DFT results

Formula  Symmetry  Case  observed  Functional  Remark  Bulk modulus B [GPa]
trigonal InAuCuSn  P3m1  -  -  MACE-MPA-0 (machine-learned potential)  -  70
tetragonal AgSrN  P42/mmc  -  -  PET-MAD-S 1.6 (machine-learned potential)  -  74
rhombohedral CdZnO2  R3m  -  -  GGA-PBEsol  -  118
Ti2Nb3WN6  P3m1  -  -  SevenNet-l3i5 (machine-learned potential)  -  239
trigonal Bi3Te2Se  P3m1  -  -  PET-OMat-S+D3(BJ) (machine-learned potential)  -  38
InBSb2  R3m  -  -  PET-OMAD-S (machine-learned potential)  -  56
rutile-type iridium dioxide  -  -  -  MACE-MPA-0 (machine-learned potential)  -  256
SC16 gallium(III) arsenide  -  -  GaAs (F-43m): bulk modulus 76 GPa (polycrystal, 298 K)  GFN1-xTB (tight binding)  -  54
tetragonal LiBPbO4  I-4  -  -  SevenNet-l3i5+D3(BJ) (machine-learned potential)  -  71
FeCoPtNi  Pmmm  -  -  EAM (force field)  -  185
wurtzite aluminum antimonide  P63mc  -  AlSb (F-43m): bulk modulus 59 GPa (polycrystal, 298 K)  SCAN  -  56
rhombohedral SrAg4SbBi  R3m  -  -  SevenNet-0 (machine-learned potential)  -  46
trigonal HfZrTaN3  P-3m1  -  -  MACE-MPA-0 (machine-learned potential)  -  294
w-boron arsenide  -  -  BAs (zinc blende, F-43m): bulk modulus 148 GPa  MACE-MPA-0 (machine-learned potential)  -  165
α-CdSO4  Pmn21  -  -  r2SCAN+rVV10  -  80
monoclinic MgCdZn2S4  Cm  -  -  MACE-MPA-0 (machine-learned potential)  -  61
Li8SnO6  P63cm  -  -  rigid-ion Morse (force field)  -  102
rhombohedral Zn2SnSiO6  R3  -  -  rigid-ion Morse (force field)  -  159
cubic FeCo3  Pm-3m  -  -  GGA-PBEsol  doubtful  221
CsCl-type MgPd  Pm-3m  -  -  SevenNet-0 (machine-learned potential)  -  93
TiC  Fm-3m  on the lattice of TiN  unstrained TiC (Fm-3m): bulk modulus 254 GPa  GGA-PBEsol  -  341
VPt2Si3  Pmc21  -  -  PET-OMat-S (machine-learned potential)  -  169
trigonal Mg6S5Te  P3m1  -  -  GGA-PBEsol  -  53
rhombohedral Mg6TeSO12  R-3  -  -  GGA-PBEsol  -  139
orthorhombic Cd3S2Se  Imm2  -  -  PET-OMat-S (machine-learned potential)  -  50
Hf3Zr2CN4  Immm  -  -  MACE-MPA-0 (machine-learned potential)  -  278
Hf4GaN3  P63/mmc  -  -  PET-OMat-S (machine-learned potential)  -  190
tetragonal HfZrTiN3  I4mm  -  -  MACE-MPA-0 (machine-learned potential)  -  269
orthorhombic Mn3B  Cmcm  -  -  GGA-PBE  doubtful  300
LiCrS2  C2/m  -  -  GGA-PBEsol  -  67
Ba2HfZrO6  P4/mmm  -  -  MACE-MPA-0 (machine-learned potential)  -  154
Al3P2As  P3m1  -  -  GGA-PBE  -  77